Simulation summary

* SnPd₃Te₆ (R3m, rhombohedral): LDA density of states within about 0.2 eV of the Fermi level 0.478 states/eV per atom
* Ti₂VSn (Cmcm, orthorhombic): BLYP density of states within about 0.2 eV of the Fermi level 1.054 states/eV per atom
* D023 MnPd3 (I4/mmm), -4.5% biaxial strain in the (001) plane: rMS-RPBEl net magnetic moment 1.19 μB/atom
* PbCd2ZnSe4 (Pm): r²SCAN formation energy -0.67 eV/atom
* PoBiBr (P3m1, trigonal): rev-vdW-DF2 bulk modulus 25 GPa
* CrCo₄Ga₃ (P4/mmm, tetragonal): GGA-PBEsol formation energy -0.22 eV/atom
* LaFeO3 (Imma), +1.6% biaxial strain in the (001) plane: GGA-PBEsol (remark: doubtful) energy relative to the unstrained cell 4.753 meV/atom, mean in-plane stress, positive in tension 4.254 GPa
* C₄H₅N₃O₅ (P1̄, triclinic), -1.2% (001) biaxial strain: DSH theoretical smallest direct gap 5.392 eV
* Ag₂HgGeSOTe₂ (P1, triclinic), +1% (001) biaxial strain: WC theoretical band gap 0.00 eV
* Zr₆IrBiSb (P6̄, hexagonal): PET-OMat-S (machine-learned potential) volume 22.4 Å³/atom
* Gd₂C (R3̄m, rhombohedral): GGA-PBEsol bulk modulus 52 GPa
* Cd₂Al₂Te₅ (P3̄m1, trigonal): HSE06+D3(BJ) (remark: doubtful: it includes the strain energy of another functional's geometry) formation energy -0.40 eV/atom
* Pb₇STe₆ (R3̄m, rhombohedral): r²SCAN volume 33.6 Å³/atom
* V3CdN2 (P63/mmc): SevenNet-0 (machine-learned potential) bulk modulus 132 GPa
* LiTiPb₂O₆ (R3, rhombohedral), -3% strain applied along the [11̄00] axis: HSE theoretical band gap 0.00 eV
* CuInSe2 (Ima2), Ima2 order: r²SCAN energy relative to the P-4m2 order 29.14 meV/atom
* cubic KNbO₃, +1% strain applied along the [001] axis: GGA-PBEsol volume 12.7 Å³/atom; vs experimental value: unstrained KNbO3 (P4mm): volume = 12.98 Å³/atom (diffraction)
* SiH₄ (C2/c, monoclinic), 8 GPa: r2SCAN+D3(BJ) onset of strong absorption (10 per μm) 6.350 eV, reflectance at 589 nm 10.75 %, refractive index at 589 nm 1.976, extinction coefficient at 589 nm 0.000, refractive index at 193 nm 2.929, extinction coefficient at 193 nm 0.178
* YNiO2 (P4/mmm), on the lattice of LaNiO2: r2SCAN+SOC density of states within about 0.2 eV of the Fermi level 0.137 states/eV per atom, largest orbital moment on one atom, in size 0.065 μB
* CaCoNiGe₂ (I4̄m2, tetragonal): PET-OMat-S (machine-learned potential) formation energy -0.49 eV/atom
* Rb₂FeF₅ (P4/mmm, tetragonal), -3% strain applied along the [001] axis: HSE largest spin moment on one atom 4.311 μB, energy relative to the unstrained cell 5.723 meV/atom, uniaxial stress, positive in tension -3.079 GPa; vs experimental value: unstrained Rb2FeF5 (Pnma): ordered moment = 3.4 μB (for Fe, extrapolated to low temperature, non-collinear, neutron diffraction)
* Ba₂AgCuTe₂F₂ (P4̄m2, tetragonal): HLE16 mean electronic relative permittivity 4.868, long-wavelength refractive index (mean over directions) 2.206
* Al₃Cu₄ (I4/mmm, tetragonal), at the lattice parameters of Ti₃Cu₄: LDA density of states within about 0.2 eV of the Fermi level 0.184 states/eV per atom
* TlAuCdS₂ (P2/c, monoclinic): r²SCAN transverse speed of sound in a polycrystal 0.985 km/s, elastic Debye temperature 111.7 K